Formula	Space group	System	Functional	Remark	Result	measured
AgLa2Si	Fm-3m	-	PET-OMAD-S (machine-learned potential)	-	lowest Γ-point phonon frequency excluding acoustic modes (imaginary reported as negative) 83.98 cm⁻¹	-
Pt2ReSSe5	P3m1	-	rVV10	-	K0 51 GPa	-
W2NbTa3C3	P3m1	-	r2SCAN	-	second-order elastic constant C33 524.2 GPa; second-order elastic constant C44 137.1 GPa; Hill-averaged Poisson ratio 0.268; longitudinal sound speed in the polycrystalline material 5.837 km/s; transverse wave speed cT in a polycrystalline solid 3.285 km/s; ΘD (elastic) 458.6 K	-
Ta2SrO6	P4/mmm	biaxially strained by +1% in the (001) plane	PBEsol	doubtful	hole effective mass mh* harmonically averaged over directions 1.441 m_0	-
SnSe	I4/m	biaxially strained by -1.6% in the (001) plane	r2SCAN	-	V/N 33.3 Å^3/atom	unstrained SnSe (Fm-3m): volume = 27.27 Å³/atom (diffraction)
CoOs4Hf5	P4/mmm	biaxially strained by +3% in the (001) plane	HSE06	doubtful	DOS near EF (about ±0.2 eV) 0.194 states/eV per atom	-
Ga2Co2Se5	P-3m1	pressurized to 1.5 GPa	LDA	-	spin polarization P close to the Fermi level -18.39 %; maximum local spin moment 0.513 Bohr magnetons	-
Sc2Se2Te	Immm	(001) plane strained biaxially by +1%, remaining dimensions unchanged	LDA	doubtful	effective mass of electrons 0.41 m_0	-
Ga3RhIr2Zr3	P-62m	-	OFR2	-	V/N 16.8 Å^3/atom	-
Mg3FeO4	Cmmm	-	N12-SX	not the ground state; doubtful	effective mass of electrons 3.71 m_0	-
ordered GeS0.5Se1.5	Pm	-	HSE06	-	theoretical minimum direct band gap 0.642 eV	-
ZrNbGaC	P3m1	P3m1 order with 33% unlike pairs	HSE06	doubtful: it includes the strain energy of another functional's geometry	relative energy taking the P-6m2 atomic ordering with 33% unlike-species pairs as zero -2.615 meV atom⁻¹	-
CrMo2Zr2C5	R3m	-1% uniaxial deformation along [0001]	PBEsol+DMFT	-	largest long-lived d-shell local moment in the paramagnetic state 1.481 Bohr magnetons; instantaneous d-shell moment (maximum over sites) 2.324 Bohr magnetons	-
ordered Cu2Si0.5Ge0.5S3	P1	-	MS2	-	hole effective mass mh* harmonically averaged over directions 0.495 m_0	-
ordered W1.5Mo1.5Ni	P4mm	-	r2SCAN	-	E_form 0.19 eV atom⁻¹	-
PtHf2Zr2Se10	P3m1	+1.5% uniaxial deformation along [11-20]	r²SCAN+rVV10	-	average transverse strain -0.351 %	-
IrCaSr2O6	P21/c	-	PBEsol	not the ground state; doubtful: differences from other cells or methods may come from unequal k-meshes, smearings or other settings	maximum local spin moment 1.200 Bohr magnetons	ordered moment = 1.33 μB (for Ir, by neutron diffraction)
NiPt	Amm2	+1% uniaxial strain along [001], other dimensions held	WC	-	theoretical VBM–CBM gap 0.00 eV	unstrained Pt0.5Ni0.5 (alloy, disordered fcc, Fm-3m): band gap = 0 eV (a metal, no gap)
ordered Mg0.75Hg0.25S	Pmm2	-	HSE06	-	theoretical VBM–CBM gap 2.86 eV	-
zinc-blende CdS	-	-	GW (G0W0 from PBE)	-	theoretical minimum direct band gap 1.921 eV	band gap = 2.4 eV (zincblende, 300 K, direct)
TaZrI6	P-31m	-	r²SCAN+D3(BJ)	doubtful: a missing or small moment may come from starting with too little spin, or none	E_form -1.01 eV atom⁻¹	-
IrCuBr6	C2/m	constrained to the CuIrCl6 lattice	PBEsol+DMFT	-	largest long-lived d-shell local moment in the paramagnetic state 0.003 Bohr magnetons; instantaneous d-shell moment (maximum over sites) 0.172 Bohr magnetons; quasiparticle mass enhancement 1.000	-
InYBi2O6	Pc	biaxially strained by +2.4% in the (001) plane	PBEsol	-	V/N 14.8 Å^3/atom	-
ordered In0.5Ga0.5P	P3m1	biaxially strained by +0.75% in the (0001) plane	r2SCAN	-	strain perpendicular to the (0001) plane -0.315 %	-